Computed values

Compound & Space group & Case & Theory & Remark & Result & measured \\
\hline
Zr4RuCu & P4/mmm & - & SevenNet-0 (machine-learned potential) & - & elastic constant C44 11.73 GPa; Poisson's ratio (Hill average) 0.433; longitudinal speed of sound in a polycrystal 4.155 km/s; transverse speed of sound in a polycrystal 1.432 km/s; elastic Debye temperature 179.6 K & - \\
MgGa3 & Pm-3m & - & HISS+SOC & - & volume 17.9 Å³/atom & - \\
CdPdNiIn & F-43m & - & r²SCAN & - & density 10.11 g/cm³; mean distance to the nearest neighbour 2.756 Å; lattice constant a 6.365 Å; mean distance from the Cd site to its 8 nearest neighbours 2.756 Å & - \\
AgCu2Sn & I-4m2 & - & PET-OMat-S (machine-learned potential) & - & elastic constant C11 96.55 GPa; elastic constant C12 105.6 GPa; elastic constant C13 73.05 GPa; elastic constant C33 126.2 GPa; elastic constant C44 22.99 GPa & - \\
GeSi5N8 & F-43m & +1.6% uniaxial strain along [111], other dimensions held & r2SCAN+D3(BJ)-ATM & - & energy relative to the unstrained cell 5.053 meV/atom; uniaxial stress, positive in tension 11.84 GPa & - \\
CdNbNi2 & P4/mmm & on the lattice of CdNbPt2 & SevenNet-0 (machine-learned potential) & - & lowest optical phonon at the zone centre (negative if imaginary) 43.85 cm⁻¹ & - \\
Ag3AuCu2Sn2 & Amm2 & - & HISS & - & volume 17.5 Å³/atom & - \\
ordered ZnGeP0.5As1.5 & C2 & - & r²SCAN & - & mean distance from Ge to its 4 nearest neighbours 2.415 Å & - \\
Sr2PtAl2Ga & P-6m2 & - & BLYP & - & volume 27.4 Å³/atom & - \\
VTi2SiC4 & P3m1 & - & GGA-PBEsol & without LO-TO splitting & highest zone-center phonon 774 cm-1 & - \\
Hf2SnSSe5 & Cm & +3% uniaxial strain along [010], other dimensions held & r2SCAN+D3(BJ) & - & energy relative to the unstrained cell 7.876 meV/atom; uniaxial stress, positive in tension 3.206 GPa & - \\
Y2PdGa & Amm2 & - & GGA-PBEsol & - & density of states within about 0.2 eV of the Fermi level 0.858 states/eV per atom; mean Fermi velocity 2.691 10⁵ m/s; shear modulus (Hill average) 25.35 GPa; Young's modulus (Hill average) 68.65 GPa; Drude plasma energy (mean over directions) 2.837 eV; resistivity times mean free path, ρλ (mean over directions) 18.10 10⁻¹⁶ Ω m² & - \\
Cd2Ge & Fm-3m & - & GGA-PBEsol & - & bulk modulus 56 GPa & - \\
RhSn2 & I4/mcm & - & GGA-PBEsol & - & density of states within about 0.4 eV of the Fermi level 0.392 states/eV per atom & - \\
Cd2ZnSe3 & I-4m2 & - & HSE & - & calculated band gap 1.69 eV & Cd2ZnSe3 (alloy, P63mc): band gap = 1.99 eV (295 K, photoluminescence) \\
MgIn2GeN4 & I-42m & -1.5% biaxial strain in the (100) plane & GGA-PBEsol & - & energy relative to the unstrained cell 3.544 meV/atom; mean in-plane stress, positive in tension -2.844 GPa & - \\
ScTiP2 & R-3m & at 5 GPa & BEEF-vdW & - & density of states within about 0.2 eV of the Fermi level 0.512 states/eV per atom; mean Fermi velocity 4.335 10⁵ m/s & - \\
B2 PdCu & Pm-3m & at 8 GPa & LDA & without LO-TO splitting & highest zone-center phonon 248 cm-1 & - \\
RbLiPdF6 & P312 & - & SevenNet-0 (machine-learned potential) & - & bulk modulus 25 GPa & - \\
NiB & Cmcm & - & LDA (VWN) & - & calculated band gap 0.00 eV & band gap = 0 eV (metallic, no gap) \\
ordered Sr0.5Ca0.5B2C2 & I422 & - & r²SCAN & - & density 3.216 g/cm³; mean distance to the nearest neighbour 1.791 Å; lattice constant a 5.377 Å; lattice constant c 7.819 Å; mean distance from Ca to its 16 nearest neighbours 2.834 Å; mean distance from Sr to its 16 nearest neighbours 2.834 Å & - \\
orthorhombic VIr & - & -1.5% uniaxial strain along [100], other dimensions held & HSE & without LO-TO splitting & highest zone-center phonon 407 cm-1 & - \\
TaNbC & P31m & - & GGA-PBEsol & - & volume 13.7 Å³/atom & - \\
Ti3Mo2 & R-3m & -1% biaxial strain in the (0001) plane & EAM (force field) & without LO-TO splitting & highest zone-center phonon 293 cm-1 & - \\